According to GFN1-xTB (tight binding), ordered Si$_{0.5}$Ge$_{0.125}$Sn$_{0.375}$ [Pmm2] ((010)-plane biaxial strain: +0.8%) has an E(ε) − E(0) of 1.374 meV atom⁻¹ and an average in-plane stress (tensile positive) of 1.015 GPa.
According to r²SCAN, Cs$_4$Pt$_2$S$_2$TeSe [Cm] has a lowest zone-centre optic mode frequency (negative when imaginary) of 35.07 cm⁻¹.
At the LDA level, Sr$_2$Cu$_2$HgO$_2$Se$_2$ [I4/mmm] shows an atomic volume of 17.7 Å³/atom.
At the rSCAN level, Pb3S2Se [Immm] shows a calculated direct gap E$_g$,dir of 0.627 eV.
At the HSE level, Al$_2$Ga$_3$N$_3$O$_3$ [Pmm2] shows a K$_0$ of 127 GPa.
According to r²SCAN, Lu$_3$GaAlN$_5$ [I4mm] has a lowest zone-centre optic mode frequency (negative when imaginary) of -245.5 cm⁻¹.
At the rev-vdW-DF2 level, ε-InSe (under 6 GPa pressure) shows a lowest zone-centre optic mode frequency (negative when imaginary) of 27.79 cm⁻¹ and a c-axis lattice thermal conductivity at 300 K of 4.547 W/mK. As measured, InSe (R3m) at ambient pressure has a thermal conductivity of 0.76 W/(m K) (along c, 295 K, time-domain thermoreflectance).
At the MACE-MPA-0 (machine-learned potential) level, half-Heusler HfIrSb shows an atomic volume of 21.1 Å³/atom.
At the r²SCAN level, ordered Cd$_{0.5}$Hg$_{0.5}$S [P-4m2] (SL with (m, n) = (2, 2)) shows a Tr(κ$_L$)/3 at 300 K of 1.132 W/mK, a 300 K lattice thermal conductivity (LTC) transverse to the c axis of 1.274 W/mK, a c-axis lattice thermal conductivity at 300 K of 0.849 W/mK and an isotopically pure lattice thermal conductivity κ$_{pure}$ at 300 K, averaged over x, y and z of 1.141 W/mK.
According to WC, Ba$_{10}$CaLa [I4/mmm] (remark: doubtful: it includes the strain energy of another functional's geometry) has a mixing enthalpy with respect to P4/mmm Ba$_5$Ca and P4/mmm Ba$_5$La of -3.298 meV atom⁻¹.
At the HSE level, NbHfAl [Imma] shows a calculated E$_g$ of 0.00 eV.
At the WC level, Heusler ZrPd$_2$Al [Fm-3m] ((001)-plane biaxial strain: +3%) shows an electronic DOS in a window of about ±0.2 eV centered on the Fermi energy of 0.701 states/eV per atom, an average v$_F$ of 3.644 10⁵ m/s, an E(ε) − E(0) of 9.621 meV atom⁻¹ and an average in-plane stress (tensile positive) of 3.365 GPa.
According to HSE, Al$_2$NP [P3m1] has a calculated direct gap E$_g$,dir of 0.326 eV.
According to mTASK, Mg$_5$ZnO$_6$ [P2/m] has a calculated direct gap E$_g$,dir of 5.996 eV.
According to GGA-PBEsol, TiCo$_7$ [Fm-3m] (at the lattice parameters of TiRh$_7$) (remark: doubtful) has a net magnetic moment μ of 1.28 μB/atom.
According to GGA-PBEsol, KLi4NBr2 [R-3m] has a formation energy per atom of -1.04 eV atom⁻¹.
At the LDA level, Y2Mn2FeCoGe4 [No. 21] (remark: doubtful: the result may owe much to the strain of another method's geometry) shows a largest local spin magnetic moment μ$_{spin}$ of 2.552 μ_B.
At the HSE03 level, MnFe$_7$ [Fm-3m] shows a calculated E$_g$ of 0.00 eV.
According to LDA, Li$_3$TeH [Pm-3m] has a low-frequency dielectric constant of 16.5.
At the GGA-PBEsol level, NaC [P-62m] (remark: without LO-TO splitting) shows a highest Γ-point phonon frequency of 1881 cm⁻¹. As measured, NaC (I41/acd) has a highest zone-centre phonon of 1845 cm⁻¹ (powder, Raman).
According to HSE, Hf$_2$Nb$_2$NiPd [P4mm] has a calculated E$_g$ of 0.00 eV.
At the GGA-PBEsol level, ordered Hf$_{0.5}$Zr$_{0.5}$Zn [P4/mmm] (remark: without LO-TO splitting) shows a highest Γ-point phonon frequency of 190 cm⁻¹.
At the GGA-PBEsol level, Al$_2$BP$_3$ [P3m1] ((0001)-plane biaxial strain: -0.5%) shows an atomic volume of 17.3 Å³/atom.
At the LDA level, CaZnSe$_2$ [R-3m] shows a directionally averaged hole effective mass (harmonic mean) of 0.323 m0.